First-principles data

- NbMo2CrN4 (P-3m1, trigonal): MACE-MPA-0 (machine-learned potential) shear modulus (Hill average) 171.7 GPa, Young's modulus (Hill average) 448.4 GPa, elastic constant C11 607.0 GPa, elastic constant C12 262.2 GPa, elastic constant C13 252.8 GPa, elastic constant C33 725.4 GPa
- WSiC2 (P3m1, trigonal): DFT-r2SCAN (remark: without LO-TO splitting) highest zone-center phonon 831 cm⁻¹
- AuInGa4Se8 (F-43m, cubic): DFT-PBEsol density of states within about 0.4 eV of the Fermi level 0.078 states/eV per atom
- CaSeO4 (Cmcm, orthorhombic): DFT-r2SCAN (remark: without LO-TO splitting) highest zone-center phonon 907 cm⁻¹
- Li4TiO4 (Cmcm), +0.5% uniaxial strain along [001]: HSE03 calculated band gap 6.06 eV
- In6N3P2As (P3m1, trigonal): DFT (LDA) (remark: doubtful: it includes the strain energy of another functional's geometry) formation energy 0.00 eV per atom
- hcp Al, +1% biaxial strain in the (0001) plane: DFT-PBEsol volume 16.5 Å³ per atom; vs lab value: unstrained Al (Fm-3m): volume 16.60 Å³/atom (diffraction)
- TaSeS (P-6m2, hexagonal): DFT-PBE (remark: doubtful) density of states within about 0.4 eV of the Fermi level 0.628 states/eV per atom